Co-Ti compound CoTi (Pm-3m, no. 221) by GGA-PBE => DOS near EF (about ±0.2 eV) 0.906 states/eV per atom, Fermi-surface average of vF 3.451 10⁵ m/s, spin polarization around the Fermi energy 43.30 %, highest spin magnetic moment among all atomic sites 0.963 μB
MoVTe4 (P-6m2) by GGA-PBEsol => DOS near EF (about ±0.2 eV) 0.252 states/eV per atom, spin polarization around the Fermi energy -28.19 %, highest spin magnetic moment among all atomic sites 1.000 μB
Zn₄Bi₃Sb (zinc bismuth antimonide) (P-6m2, no. 187) by r²SCAN => DOS near EF (about ±0.2 eV) 0.336 states/eV per atom
ZrCo₃B₂ (zirconium cobalt boride) (P6/mmm, no. 191) by GGA-PBEsol => DOS near EF (about ±0.2 eV) 0.548 states/eV per atom
NbFeCoSi (F-43m), +1.5% uniaxial strain along [110] by GGA-PBEsol => DOS near EF (about ±0.2 eV) 0.318 states/eV per atom, Fermi-surface average of vF 2.552 10⁵ m/s, spin polarization around the Fermi energy 83.97 %, highest spin magnetic moment among all atomic sites 1.090 μB, energy relative to the unstrained structure 1.816 meV/atom, longitudinal stress in uniaxial tension (+) or compression (−) 3.374 GPa
LaPdInO₄ (lanthanum palladium indium oxide) (I4mm, no. 107) by r²SCAN (remark: doubtful) => DOS near EF (about ±0.2 eV) 0.058 states/eV per atom
Hg-Bi compound Hg₃Bi₂ (P-3m1, no. 164), keeping the Au₃Bi₂ lattice by GGA-PBE => DOS near EF (about ±0.2 eV) 0.405 states/eV per atom
FeCoPtNi (Pmmm), +1.5% biaxial strain in the (001) plane by rVV10 => DOS near EF (about ±0.2 eV) 0.702 states/eV per atom, Fermi-surface average of vF 3.426 10⁵ m/s, spin polarization around the Fermi energy -51.62 %, highest spin magnetic moment among all atomic sites 2.887 μB
Mo-Fe-Al compound MoFeAl₆ (C2/m, no. 12), biaxial ε∥ = +2.4%, (100) plane by WC => DOS near EF (about ±0.2 eV) 0.524 states/eV per atom
Ni-Pd-In-Sn compound Ni₃Pd₃InSn (Pmm2, no. 25) by AM05 => DOS near EF (about ±0.2 eV) 1.187 states/eV per atom, spin polarization around the Fermi energy -45.79 %, highest spin magnetic moment among all atomic sites 0.696 μB
Au-Sn compound AuSn₂ (Fm-3m, no. 225) by PW91 => DOS near EF (about ±0.2 eV) 0.580 states/eV per atom
Mn-Co-Sn compound Mn₃Co₃Sn₂ (Amm2, no. 38), biaxial ε∥ = -3%, (001) plane by GGA-PBE => DOS near EF (about ±0.2 eV) 1.169 states/eV per atom, spin polarization around the Fermi energy -32.08 %, highest spin magnetic moment among all atomic sites 2.208 μB, energy relative to the unstrained structure 13.91 meV/atom, mean in-plane stress σ∥ (positive = tensile) -5.385 GPa
zeta′-Ag₂Ga by rSCAN => DOS near EF (about ±0.2 eV) 0.274 states/eV per atom
La3Ag3Si2Ge (P-6) by GGA-PBE (remark: doubtful) => DOS near EF (about ±0.2 eV) 0.165 states/eV per atom
fluorite-type copper dialuminide by GGA-PBE => DOS near EF (about ±0.2 eV) 0.283 states/eV per atom, Fermi-surface average of vF 11.37 10⁵ m/s, shear modulus (VRH average) 54.14 GPa, Young's modulus (Voigt–Reuss–Hill average) 136.9 GPa, elastic modulus C11 155.9 GPa, elastic modulus C12 67.05 GPa [observed: CuAl2 (I4/mcm): shear modulus 41.4 GPa (4.2 K, ultrasonic pulse-echo); CuAl2 (theta phase, I4/mcm): Young's modulus 109.9 GPa (4.2 K, pulse-echo-overlap ultrasound)]
WTiO₄ (tungsten titanium oxide) (Cmmm, no. 65) by GGA-PBEsol => DOS near EF (about ±0.2 eV) 0.583 states/eV per atom
Nb4TiCN4 (R3m), at 2.5 GPa by r²SCAN => DOS near EF (about ±0.2 eV) 0.420 states/eV per atom
δ-hafnium dihydride by rSCAN => DOS near EF (about ±0.2 eV) 0.392 states/eV per atom, Fermi-surface average of vF 2.917 10⁵ m/s
ordered TiSi₀.₇₅Ge₀.₂₅ (Cmmm, no. 65) by GGA-PBEsol => DOS near EF (about ±0.2 eV) 0.563 states/eV per atom
Pt₂GaSb (platinum gallium antimonide) (Pmn2₁, no. 31) by GGA-PBE => DOS near EF (about ±0.2 eV) 0.256 states/eV per atom
BeSiN₂ (beryllium silicon nitride) (P-6m2, no. 187) by GGA-PBE => DOS near EF (about ±0.2 eV) 0.104 states/eV per atom
cubic vanadium monocarbide by GGA-PBEsol => DOS near EF (about ±0.2 eV) 0.541 states/eV per atom, Fermi-surface average of vF 4.830 10⁵ m/s, shear modulus (VRH average) 226.8 GPa, Young's modulus (Voigt–Reuss–Hill average) 553.5 GPa, elastic modulus C11 706.0 GPa, elastic modulus C12 141.5 GPa [observed: shear modulus 159 GPa, Young's modulus 434 GPa (B1)]
WC-type tantalum monocarbide by revPBE => DOS near EF (about ±0.2 eV) 0.850 states/eV per atom, Fermi-surface average of vF 3.595 10⁵ m/s, shear modulus (VRH average) 135.9 GPa, Young's modulus (Voigt–Reuss–Hill average) 352.4 GPa, E − E_rocksalt 418.1 meV/atom [observed: TaC (B1, Fm-3m): shear modulus 220 GPa (300 K); TaC (Fm-3m): Young's modulus 560 GPa]
BiRuO₃ (bismuth ruthenium oxide) (P4mm, no. 99) by r²SCAN => DOS near EF (about ±0.2 eV) 0.458 states/eV per atom
YGa2 (P6/mmm) by GGA-PBEsol => DOS near EF (about ±0.2 eV) 0.413 states/eV per atom, Fermi-surface average of vF 6.384 10⁵ m/s
SbO2 (P42/mnm), on the lattice of BiO2 by r²SCAN => DOS near EF (about ±0.2 eV) 0.335 states/eV per atom
Gd₃AlC (gadolinium aluminum carbide) (Pm-3m, no. 221), +1% (001) biaxial strain, out-of-plane dimension fixed by revPBE (remark: doubtful) => DOS near EF (about ±0.2 eV) 0.512 states/eV per atom, spin polarization around the Fermi energy -28.19 %
TaS₂ (tantalum(IV) sulfide), sheet, +2% equibiaxial in-plane strain by r²SCAN => DOS near EF (about ±0.2 eV) 0.777 states/eV per atom, energy relative to the unstrained structure 13.38 meV/atom, mean normal membrane stress (tension positive) 3.158 N/m
Zr-Co-Cu compound Zr₂CoCu (Pm, no. 6), uniaxial [001] strain of -0.75% by r²SCAN => DOS near EF (about ±0.2 eV) 0.780 states/eV per atom, Fermi-surface average of vF 2.544 10⁵ m/s
TaMoSSe₃ (P3m1, no. 156) by LDA => DOS near EF (about ±0.2 eV) 0.445 states/eV per atom
Sr-Mg compound SrMg (Pm-3m, no. 221), under an applied pressure of 2 GPa by WC => DOS near EF (about ±0.2 eV) 0.835 states/eV per atom, Fermi-surface average of vF 4.674 10⁵ m/s
MoReS₂Te₂ (P-6m2, no. 187) by GGA-PBEsol => DOS near EF (about ±0.2 eV) 0.422 states/eV per atom